{"compound": "D022 Al₃Ti", "method": "RPBE", "cell volume per atom [Å³/atom]": 16}
{"compound": "NbC", "space_group": "P6̄m2, No. 187", "system": "keeping the NbN lattice", "method": "DFT (r2SCAN)", "wavenumber of the lowest-lying optical phonon at the Brillouin zone centre (negative if imaginary) [cm⁻¹]": 536.9}
{"compound": "NaAlGa", "space_group": "P4/nmm", "system": "on the lattice of NaAlSi", "method": "LDA+SOC", "density of electronic states g(E) within roughly 0.2 eV on either side of the Fermi level [states/eV per atom]": 0.383}
{"compound": "B1 LuS", "system": "+1.5% biaxial strain in (001), no Poisson relaxation", "method": "PET-OMat-S (machine-learned potential)", "E_strain [meV atom⁻¹]": 6.130, "mean biaxial stress (tension positive) [GPa]": 3.253}
{"compound": "infinite-layer CuCaO₂", "system": "+2% biaxial strain in (100), no Poisson relaxation", "method": "PBE+D3(BJ)", "density of electronic states g(E) within roughly 0.2 eV on either side of the Fermi level [states/eV per atom]": 0.184, "average electron speed at the Fermi level [10⁵ m/s]": 6.493, "E_strain [meV atom⁻¹]": 6.310}
{"compound": "half-Heusler CoTiSb", "system": "at 2 GPa", "experimental value": "CoTiSb (half-Heusler, F-43m) at ambient pressure: highest zone-centre phonon = 264 cm⁻¹ (300 K, Raman spectroscopy)", "method": "DFT-PBEsol", "remark": "without LO-TO splitting", "ω_max(Γ) [cm⁻¹]": 270}
{"compound": "2H delafossite AlAgO₂", "experimental value": "a = 2.896, c = 12.219 Å (diffraction)", "method": "DFT-PBEsol", "lattice parameter a [Å]": 2.882, "c lattice constant [Å]": 12.18, "volumetric mass density [g/cm^3]": 6.324, "average nearest-neighbor distance ⟨d_NN⟩ [Å]": 1.962, "minimum first-shell distance around O [Å]": 1.920, "maximum distance from O to its first-shell neighbors [Å]": 2.088}
{"compound": "hexagonal WC", "space_group": "P-6m2", "system": "-2.4% uniaxial strain along [0001]", "experimental value": "unstrained WC (P-6m2): band gap = 0 eV (a metal, no gap)", "method": "DFT-PBE", "calculated energy gap [eV]": 0.0}